Calculated properties

At the MGGAC level, face-centered cubic Ir shows a DOS near EF (about ±0.2 eV) of 0.891 states/eV per atom, a Fermi velocity averaged over the Fermi surface of 7.976 10⁵ m/s, a free-carrier plasma energy averaged over all directions of 10.57 eV and a ρ0λ averaged over transport directions of 3.810 10⁻¹⁶ Ω m². Measurements on Ir (Fm-3m) find a product of resistivity and mean free path of 3.8 10⁻¹⁶ Ω m² (film, 295 K, by Fuchs' model, Fuchs-Sondheimer fit of resistivity against thickness).
According to DFT (r2SCAN), L10 PtPd has a basal-plane ρλ of 4.224 10⁻¹⁶ Ω m², a ρλ along the c-axis of 4.545 10⁻¹⁶ Ω m² and an energy relative to the CuPt-type phase of 6.65 meV per atom.
According to DFT (PBEsol), rhombohedral Na4BaAs2 [R-3m] has a min. optical phonon freq. at Γ (imag. as negative) of 63.27 cm-1.
At the DFT (PBEsol) level, tetragonal Pb3HgSe4 [P4/mmm] shows a volume per atom of 27.0 Å^3/atom.
According to hybrid DFT (HSE06), MnRh2Sn [I4/mmm] has a magnetic moment of 0.00 μB per atom. In experiments on MnRh2Sn (L2_1, Fm-3m), the saturation moment per atom is 0.775 μB.
According to vdW-DF-C09, cubic SrCa3O4 [Pm-3m] has a volume per atom of 14.5 Å^3/atom.
According to HISS, orthorhombic CSiGe2 [Pmm2] has a volume per atom of 15.5 Å^3/atom.
According to rev-vdW-DF2, hexagonal Nb2WAlC2 [P63mc] has a DOS near EF (about ±0.4 eV) of 0.403 states/eV per atom.
At the hybrid DFT (HSE06) level, tetragonal CaCu2SiS4 [I-42m] (uniaxial [100] strain of -0.8%) shows a theoretical bandgap energy of 3.11 eV.
At the DFT (LDA) level, tetragonal MgFeNi2C [P4/mmm] (uniaxial [100] strain of -1.5%) shows a theoretical bandgap energy of 0.00 eV.
At the DFT (r2SCAN) level, cubic MgPdAgIn [F-43m] shows a formation energy of -0.43 eV atom⁻¹.
According to DFT (PBEsol), beta-Co2As2O7 [C2/m] (at 10 GPa) (remark: without LO-TO splitting) has a highest optical phonon frequency at Γ of 985 cm-1.
At the hybrid DFT (HSE06) level, hexagonal ScHfN2 [P63/mmc] shows a volume per atom of 11.5 Å^3/atom.
At the DFT (r2SCAN) level, triclinic TlGaCl3F3 [P1] shows a static dielectric constant κ of 14.0.
At the DFT (r2SCAN) level, trigonal CaScLi2Ga2 [P-3m1] (biaxially strained by +3% in the (0001) plane) shows a volume per atom of 21.7 Å^3/atom.
According to SevenNet-l3i5 (machine-learned potential), monoclinic KRbMgZn2Se4 [Cm] has a formation energy of -1.03 eV atom⁻¹.
At the DFT (LDA) level, tetragonal Ti2WAl [P4/mmm] shows a volume per atom of 15.3 Å^3/atom.
According to hybrid DFT (HSE06), tetragonal Ba4H4AtCl3 [I4mm] has a theoretical bandgap energy of 4.32 eV.
According to PET-OMat-S (machine-learned potential), tetragonal IrRh [I41/amd] has a formation energy of -0.03 eV atom⁻¹.
At the PBE0 level, stannite Cu2HgGeS4 [I-42m] shows a theoretical bandgap energy of 1.88 eV. Experimentally, Cu2HgGeS4 (high-temperature orthorhombic, Pmn21) has a band gap of 1.6 eV.
According to evGW0@r2SCAN, Ag2SbOF5 [Imm2] has a theoretical Eg^dir of 4.851 eV.
According to DFT (PBEsol), monoclinic CsKAuP [P21/m] (at 4 gigapascals) (remark: without LO-TO splitting) has a highest optical phonon frequency at Γ of 339 cm-1.
According to MACE-MPA-0 (machine-learned potential), orthorhombic MgSiAsP [I212121] has a volume per atom of 22.5 Å^3/atom.
According to DFT (LDA), rhombohedral HgCd3STe3 [R3m] has a formation energy of -0.29 eV atom⁻¹.
According to DFT (PBEsol), rhombohedral ZnGa4P4S [R3m] (biaxially strained by +1.5% in the (11-20) plane) has a strain energy of 4.882 meV per atom and an average in-plane stress (tensile positive) of 2.568 GPa.
At the DFT (r2SCAN) level, cubic Cu3Ti [Fm-3m] shows a density ρ of 7.826 g/cm3, an average nearest-neighbour interatomic distance of 2.542 Å, an a-axis length of 5.872 Å and an average Ti-site bond length (8 nearest neighbors) of 2.542 Å.
At the LAK level, trigonal Hf2MoC3 [P-3m1] (remark: doubtful: it includes the strain energy of another functional's geometry) shows a formation energy of -0.70 eV atom⁻¹.
According to G0W0+BSE, MgAl2TiO6 [R3] (-2.4% uniaxial strain along [0001]) has a lowest direct exciton binding energy of 1.195 eV, an energy of the lowest optically active exciton of 5.284 eV and a n_BSE(589 nm) of 1.951.
At the DFT (r2SCAN) level, Ni3Si [Pm-3m] (-1% uniaxial strain along [110]) shows a density ρ of 8.190 g/cm3, an average nearest-neighbour interatomic distance of 2.425 Å, a minimum distance from Ni to its nearest neighbors of 2.425 Å, a maximum first-shell bond length around nickel of 2.452 Å and a mean ε_trans of 0.276 %. In experiments on unstrained Ni3Si (Pm-3m), the density is 7.91 g/cm³ (X-ray).
According to DFT (r2SCAN), Cu2S3 [Fdd2] has a theoretical Eg^dir of 0.876 eV.
According to OFR2, tetragonal Mo3Rh2Pt [P4/mmm] has a DOS near EF (about ±0.2 eV) of 0.601 states/eV per atom.
At the mTASK level, rhombohedral RbYSeTe [R3m] shows an effective mass of electrons of 0.62 m0.